- C15 CaNi2 (Fd-3m): r²SCAN, at 300 K with vibrations equilibrium volume at 300 K (r2SCAN + phonons) 15.26 Å³ per atom
- Ta5Sb4 (#87): r²SCAN, at 300 K with vibrations equilibrium volume at 300 K (r2SCAN + phonons) 21.25 Å³ per atom; vs measured: volume = 20.62 Å³/atom (293 K, diffraction)
- VSe (P63/mmc): r²SCAN, at 300 K with vibrations equilibrium volume at 300 K (r2SCAN + phonons) 18.63 Å³ per atom; vs measured: volume = 16.59 Å³/atom (diffraction)
- Zr2TiO6 (#60): r²SCAN, at 300 K with vibrations equilibrium volume at 300 K (r2SCAN + phonons) 11.09 Å³ per atom